Simulation summary

Compound, Symmetry, System, lab value, Method, Result
rhombohedral MgZnO2, "R-3m, no. 166", "(0001) in-plane biaxial strain of +2%, no out-of-plane cell relaxation", -, PBE, average nearest-neighbour interatomic distance 2.164 angstrom; shortest Mg–X distance (X in the first shell) 2.153 angstrom; maximum first-shell bond length around magnesium 2.153 angstrom
double perovskite barium magnesium tungstate, "Fm-3m, no. 225", (001) in-plane biaxial strain of +0.8%, unstrained Ba2MgWO6 (Fm-3m): volume 13.35 Å³/atom (diffraction), optB88-vdW, volume per atom 13.7 Å³ per atom